Simulation summary

GGA-PBEsol predicts that PdNi (C2/m) has an average volume per atom of 12.6 A^3/atom. SevenNet-l3i5 (machine-learned potential) gives PdCo (P3m1) an average volume per atom of 13.5 A^3/atom. GGA-PBEsol predicts that Lu3Pt2PdBi3 (Imm2) has an average volume per atom of 23.6 A^3/atom. MACE-MPA-0 (machine-learned potential) gives InNbO4 (P-4m2) (at 2 GPa) an average volume per atom of 11.5 A^3/atom. In experiments on InNbO4 (P2/c) at ambient pressure, the volume is 11.96 Å³/atom (diffraction). PET-OMat-S (machine-learned potential) gives Mn2AuNiSb2 (P-62m) an average volume per atom of 18.7 A^3/atom. GGA-PBEsol gives NbTiN2 (P4/mmm) an average volume per atom of 10.0 A^3/atom. GGA-PBE gives Sr2Co2O5 (P4/mmm) (spins alternating (100) planes) an average volume per atom of 12.7 A^3/atom. Measurements on Sr2Co2O5 (Ima2) find a volume of 13.36 Å³/atom (diffraction). optB88-vdW gives chalcopyrite CdSnSb2 (+1.5% (001) biaxial strain) an average volume per atom of 37.3 A^3/atom.